DFT results

At the vdW-DF2 level, HfZr2TiN4 [Imm2] shows a DOS within ~0.2 eV of EF of 0.302 states/eV per atom. According to PBEsol, calcite-type vanadium(III) borate (+1% biaxial strain in (0001), no Poisson relaxation) has a DOS within ~0.2 eV of EF of 0.420 states/eV per atom, a spin polarization near the Fermi level of 100 %, a highest spin moment of any atom of 1.910 Bohr magnetons, an energy relative to the unstrained structure of 3.150 meV per atom and an average in-plane stress (tensile positive) of 5.531 GPa. At the PBEsol level, IrPt3Al6 [P3m1] shows a DOS within ~0.2 eV of EF of 0.255 states/eV per atom. At the PBEsol level, C15 ThRu2 shows a DOS within ~0.2 eV of EF of 1.199 states/eV per atom, a Voigt–Reuss–Hill shear modulus of 14.58 GPa, an E_VRH of 42.66 GPa, a C11 of 202.2 GPa, a C12 of 186.4 GPa and a C44 of 22.03 GPa. At the LDA level, TiFe3O6 [R3] shows a DOS within ~0.2 eV of EF of 0.514 states/eV per atom, a spin polarization near the Fermi level of -67.15 % and a highest spin moment of any atom of 3.306 Bohr magnetons. At the rVV10 level, Ag2CdSnO4 [P4mm] shows a DOS within ~0.2 eV of EF of 0.337 states/eV per atom. According to PBE, Ta3B2Si [P-3m1] (+1.6% [0001] uniaxial strain) has a DOS within ~0.2 eV of EF of 0.410 states/eV per atom. According to RPBE, HfMoN2 [P-6m2] (fixed HfZrN2 cell) has a DOS within ~0.2 eV of EF of 0.678 states/eV per atom. According to PBE, Sr2RuNbO6 [P4/mmm] (+2% [110] uniaxial strain) has a DOS within ~0.2 eV of EF of 0.249 states/eV per atom, a spin polarization near the Fermi level of -46.49 %, a highest spin moment of any atom of 0.891 Bohr magnetons, an energy relative to the unstrained structure of 3.001 meV per atom and an axial stress under uniaxial loading (tensile positive) of 3.920 GPa. At the PBEsol level, Ta3NbC4 [Cmmm] (+1.5% uniaxial strain along [001]) shows a DOS within ~0.2 eV of EF of 0.325 states/eV per atom. At the SCAN level, Pb3Ge5 [P3m1] shows a DOS within ~0.2 eV of EF of 0.309 states/eV per atom. According to PBE, Fe5Co2PdNi2 [P4/mmm] (+1.5% [001] uniaxial strain) has a DOS within ~0.2 eV of EF of 1.194 states/eV per atom, a spin polarization near the Fermi level of -74.92 % and a highest spin moment of any atom of 2.882 Bohr magnetons. At the revTPSS level, ZrSeTe [P-6m2] (remark: doubtful) shows a DOS within ~0.2 eV of EF of 0.415 states/eV per atom. At the PBE level, TaNbWSi6 [P2] shows a DOS within ~0.2 eV of EF of 0.297 states/eV per atom. At the PBEsol level, CuFe [P-6m2] (-2% biaxial strain in the (10-10) plane) shows a DOS within ~0.2 eV of EF of 0.762 states/eV per atom, a mean carrier speed at the Fermi energy of 3.851 10⁵ m/s, a spin polarization near the Fermi level of -30.77 %, a highest spin moment of any atom of 2.250 Bohr magnetons, an energy relative to the unstrained structure of 6.085 meV per atom and an average in-plane stress (tensile positive) of -4.985 GPa. In the lab, unstrained Fe0.5Cu0.5 (alloy, Fm-3m) shows an ordered moment of 2.35 μB (for Fe, low-temperature saturation magnetization). At the LDA level, BaZrTe3 [P63/mmc] shows a DOS within ~0.2 eV of EF of 0.418 states/eV per atom.